DFT results

1. PtAg in P-6m2, +0.75% uniaxial strain along [0001]: r²SCAN volume per atom 16.2 A^3/atom
2. CoRh in P6̄m2, (112̄0) biaxial strain, ε = +1%: PBEsol total DOS at the Fermi energy 1.122 states/eV per atom, Fermi-surface average of v_F 3.636 10⁵ m/s, spin polarisation near the Fermi level -13.36 %, largest atomic spin magnetic moment 1.937 μB, strain-induced change in total energy 3.546 meV/atom, average in-plane stress (σ_xx + σ_yy)/2 (tensile > 0) 4.744 GPa
3. FeCoB2 in Pmn21, -1% biaxial strain in the (010) plane: PBE a-axis length 2.961 angstrom, b 5.381 angstrom, lattice parameter c 3.919 angstrom, calculated density 7.254 g/cm3, average nearest-neighbor distance ⟨d_NN⟩ 1.950 angstrom, distance from iron to the closest atom in its first coordination shell 2.120 angstrom
4. Cu₂Si₄TaY in P4mm, biaxially strained by +2.4% in the (110) plane, cell otherwise fixed: PBEsol average nearest-neighbor distance ⟨d_NN⟩ 2.534 angstrom, distance from copper to the closest atom in its first coordination shell 2.372 angstrom, d_max from Cu to its first coordination shell 2.634 angstrom
5. BrCs₃I₂ in P4/mmm: HSE06@PBE calculated VBM–CBM gap 4.87 eV
6. chromium monocarbide in Fm3̄m: PBE Debye temperature from elastic constants 690.0 K
7. cubic BTO in Pm3̄m, uniaxial strain ∥ [111]: +3%: HSE03 calculated VBM–CBM gap 2.80 eV [lab value: unstrained BaTiO3 (Pm-3m): band gap 3.41 eV (thermal gap from high-temperature equilibrium conductivity (above 600 C), conductivity minimum vs PO2)]
8. Zr6BSnSi in P-62c: LDA (remark: doubtful: it includes the strain energy of another functional's geometry) formation energy -0.57 eV atom⁻¹
9. CaB6 in Pm-3m: r²SCAN Voigt–Reuss–Hill shear modulus 91.84 GPa, VRH Young's modulus 229.9 GPa, C11 450.3 GPa, C12 6.39 GPa, C44 45.97 GPa [lab value: Young's modulus 451.11 GPa (293 K)]
10. In3PSb2 in Cmmm: SCAN (remark: doubtful: the cell's symmetry or starting geometry may have kept it from a lower structure) N(E) within ~0.4 eV of E_F 0.540 states/eV per atom
11. GeO₇Sc₂Sn in Cm: LDA formation energy -2.83 eV atom⁻¹
12. rock salt NaCl in Fm3̄m, uniaxial strain ∥ [111]: +1.5%: PBE+D3 (remark: without LO-TO splitting) maximum zone-center phonon frequency (no LO-TO splitting) 149 cm-1 [lab value: NaCl (Fm-3m): highest zone-centre phonon 164 cm⁻¹ (film, far-infrared transmission)]
13. CoGe₂Mo in P2₁, uniaxial strain ∥ [010]: +1%: PET-OMAD-S (machine-learned potential) strain-induced change in total energy 0.925 meV/atom, uniaxial tensile stress (negative in compression) 2.237 GPa
14. C₃N₃Nb₄V₂ in P3m1, (112̄0) biaxial strain, ε = +3%: PET-OMat-S (machine-learned potential) volume per atom 10.9 A^3/atom
15. CaCo₂O₄ in Cmcm: PBE+rVV10L+U calculated VBM–CBM gap 0.92 eV
16. rock salt strontium telluride, (001) biaxial strain, ε = +1.6%: PBEsol hole conductivity effective mass (directional harmonic mean) 0.335 m_e, strain-induced change in total energy 5.175 meV/atom, average in-plane stress (σ_xx + σ_yy)/2 (tensile > 0) 1.358 GPa
17. Al4TeSeS2 in P3m1: HSE06+D3(BJ) calculated VBM–CBM gap 0.98 eV
18. CaNi₄O₈ in R3̄m, (0001) biaxial strain, ε = -3.6%: PBE volume per atom 11.7 A^3/atom
19. SSeZr in P3m1, uniaxial strain ∥ [112̄0]: +1.2%: GFN1-xTB (tight binding) (remark: doubtful: it relaxed to a cell whose proportions differ from the given one's by over 8%) strain-induced change in total energy 0.688 meV/atom, uniaxial tensile stress (negative in compression) 0.802 GPa
20. GeS, sheet, +2.4% uniaxial strain in its plane, at right angles to a shortest lattice vector: PBEsol (remark: doubtful) b 4.129 angstrom
21. K₃NaO₈Te₂ in P3̄m1: SevenNet-0+D3(BJ) (machine-learned potential) volume per atom 17.6 A^3/atom
22. sodium lanthanum titanate in P4/mmm: PBE (remark: without LO-TO splitting) maximum zone-center phonon frequency (no LO-TO splitting) 749 cm-1
23. Ag₅In₄Sn in Cm, (010) biaxial strain, ε = -1%: r²SCAN calculated VBM–CBM gap 0.00 eV
24. MgO₅Zn₄ in C2/m, uniaxial strain ∥ [001]: +2.25%: r2SCAN+D4 strain-induced change in total energy 4.054 meV/atom, uniaxial tensile stress (negative in compression) 6.116 GPa
25. Ge₃O₈Si in Immm, P = 4.5 GPa: rigid-ion Morse (force field) volume per atom 9.0 A^3/atom
26. B₄GdIr₃ in P6₃/m: PBE+U largest atomic spin magnetic moment 6.860 μB
27. AsNb₄P₅Ta₂ in Imm2: PBEsol volume per atom 15.8 A^3/atom
28. AsCeNi in P6₃/mmc: MS2 (remark: doubtful: it includes the strain energy of another functional's geometry) formation energy -1.00 eV atom⁻¹
29. AlAs₄In₆Sb₃ in Imm2, (001) biaxial strain, ε = -0.5%: PBE+D3(BJ) volume per atom 30.5 A^3/atom
30. Ga3AlSb4 in Pmm2: PBEsol volume per atom 28.7 A^3/atom
31. AlCu₂GaO₄ in P3̄m1: PBE calculated smallest direct gap 1.936 eV
32. MoW₂ in Fmmm, in the unit cell of TaW₂: PW91 N(E) within ~0.2 eV of E_F 0.507 states/eV per atom, Fermi-surface average of v_F 7.523 10⁵ m/s